First-principles data

Within PBEsol, rhombohedral ordered Sc0.5Ga0.125Al0.375N (space group R3m, no. 160) is found to have a second-order elastic constant C33 of 516.7 GPa, a second-order elastic constant C44 of 152.6 GPa, a Poisson's ratio (Hill) of 0.212, a longitudinal wave velocity of the polycrystalline aggregate of 9.773 km s⁻¹, a transverse elastic wave velocity in the polycrystal of 5.907 km s⁻¹ and a θD from elastic constants of 906.3 K.

RbNaPdC2 (space group P3m1) was studied in PBEsol, where its second-order elastic constant C33 equals 289.5 GPa, its second-order elastic constant C44 equals 4.60 GPa, its Poisson's ratio (Hill) equals 0.357, its longitudinal wave velocity of the polycrystalline aggregate equals 3.990 km s⁻¹, its transverse elastic wave velocity in the polycrystal equals 1.880 km s⁻¹ and its θD from elastic constants equals 222.4 K.

Within PBEsol, tetragonal Co3MoRu3Ta (space group P4mm, no. 99) is found to have a second-order elastic constant C33 of 429.1 GPa, a second-order elastic constant C44 of 197.4 GPa, a Poisson's ratio (Hill) of 0.277, a longitudinal wave velocity of the polycrystalline aggregate of 6.380 km s⁻¹, a transverse elastic wave velocity in the polycrystal of 3.542 km s⁻¹ and a θD from elastic constants of 502.6 K.

WC-type vanadium nitride was studied in PBEsol, where its second-order elastic constant C33 equals 953.4 GPa, its second-order elastic constant C44 equals 296.8 GPa, its max. Γ phonon freq. (computed cell) equals 687.7 cm-1, its Poisson's ratio (Hill) equals 0.193, its longitudinal wave velocity of the polycrystalline aggregate equals 10.68 km s⁻¹ and its transverse elastic wave velocity in the polycrystal equals 6.593 km s⁻¹. When VN (Fm-3m) is measured, the Poisson's ratio is 0.256 (film, VRH average of measured elastic constants).

Within PBEsol, AuSnAs (space group P3m1) is found to have a second-order elastic constant C33 of 112.8 GPa, a second-order elastic constant C44 of 52.41 GPa, a Poisson's ratio (Hill) of 0.365, a longitudinal wave velocity of the polycrystalline aggregate of 3.369 km s⁻¹, a transverse elastic wave velocity in the polycrystal of 1.554 km s⁻¹ and a θD from elastic constants of 187.7 K.

tetragonal Ge2SnTe2Ti (space group P4mm, no. 99) was studied in PBEsol, where its second-order elastic constant C33 equals 106.0 GPa, its second-order elastic constant C44 equals 22.75 GPa, its Poisson's ratio (Hill) equals 0.318, its longitudinal wave velocity of the polycrystalline aggregate equals 3.980 km s⁻¹, its transverse elastic wave velocity in the polycrystal equals 2.057 km s⁻¹ and its θD from elastic constants equals 245.1 K.

Within PBEsol, BaFe2C2 (space group I4/mmm) is found to have a second-order elastic constant C33 of 178.2 GPa, a second-order elastic constant C44 of 37.09 GPa, a Poisson's ratio (Hill) of 0.272, a longitudinal wave velocity of the polycrystalline aggregate of 5.774 km s⁻¹, a transverse elastic wave velocity in the polycrystal of 3.231 km s⁻¹ and a θD from elastic constants of 450.2 K.

Within HSE06+D3(BJ), trigonal NbS3SeW (space group P3m1, no. 156) is found to have a second-order elastic constant C33 of 96.24 GPa, a second-order elastic constant C44 of 20.26 GPa and a Poisson's ratio (Hill) of 0.231.

Within PBEsol, tetragonal N4WZn3 (space group I-42m, no. 121) is found to have a second-order elastic constant C33 of 217.3 GPa, a second-order elastic constant C44 of 81.54 GPa, a Poisson's ratio (Hill) of 0.326, a longitudinal wave velocity of the polycrystalline aggregate of 5.723 km s⁻¹, a transverse elastic wave velocity in the polycrystal of 2.910 km s⁻¹ and a θD from elastic constants of 424.2 K.

rhombohedral MgO3Pd (space group R-3, no. 148) was studied in PBEsol, where its second-order elastic constant C33 equals 222.1 GPa, its second-order elastic constant C44 equals 82.49 GPa, its Poisson's ratio (Hill) equals 0.308, its longitudinal wave velocity of the polycrystalline aggregate equals 6.893 km s⁻¹, its transverse elastic wave velocity in the polycrystal equals 3.634 km s⁻¹ and its θD from elastic constants equals 552.9 K.

Within PBEsol, tetragonal CuGa4InY (space group P4/mmm, no. 123) is found to have a second-order elastic constant C33 of 143.4 GPa, a second-order elastic constant C44 of 20.91 GPa, a Poisson's ratio (Hill) of 0.329, a longitudinal wave velocity of the polycrystalline aggregate of 4.105 km s⁻¹, a transverse elastic wave velocity in the polycrystal of 2.074 km s⁻¹ and a θD from elastic constants of 261.8 K.

tetragonal Ga6MgZr (space group P4/mmm, no. 123) was studied in PBEsol, where its second-order elastic constant C33 equals 139.2 GPa, its second-order elastic constant C44 equals 37.49 GPa, its Poisson's ratio (Hill) equals 0.300, its longitudinal wave velocity of the polycrystalline aggregate equals 4.489 km s⁻¹, its transverse elastic wave velocity in the polycrystal equals 2.398 km s⁻¹ and its θD from elastic constants equals 310.2 K.

tetragonal BaGaSc (space group P4/nmm, no. 129) was studied in HSE06, where its second-order elastic constant C33 equals 51.66 GPa, its second-order elastic constant C44 equals 14.98 GPa, its Poisson's ratio (Hill) equals 0.244, its longitudinal wave velocity of the polycrystalline aggregate equals 3.745 km s⁻¹, its transverse elastic wave velocity in the polycrystal equals 2.178 km s⁻¹ and its θD from elastic constants equals 228.4 K.

Within PBEsol, Y2HfGa5 (space group I4mm) is found to have a second-order elastic constant C33 of 152.4 GPa, a second-order elastic constant C44 of 29.85 GPa, a Poisson's ratio (Hill) of 0.314, a longitudinal wave velocity of the polycrystalline aggregate of 4.249 km s⁻¹, a transverse elastic wave velocity in the polycrystal of 2.211 km s⁻¹ and a θD from elastic constants of 274.6 K.

Ti2S2SeTe (space group P3m1) was studied in rVV10, where its second-order elastic constant C33 equals 42.72 GPa, its second-order elastic constant C44 equals 10.09 GPa and its Poisson's ratio (Hill) equals 0.266.

Within PBEsol, tetragonal Ag2CuGeS4 (space group I-4, no. 82) is found to have a second-order elastic constant C33 of 86.67 GPa, a second-order elastic constant C44 of 25.49 GPa, a Poisson's ratio (Hill) of 0.386, a longitudinal wave velocity of the polycrystalline aggregate of 4.517 km s⁻¹, a transverse elastic wave velocity in the polycrystal of 1.945 km s⁻¹ and a θD from elastic constants of 240.5 K.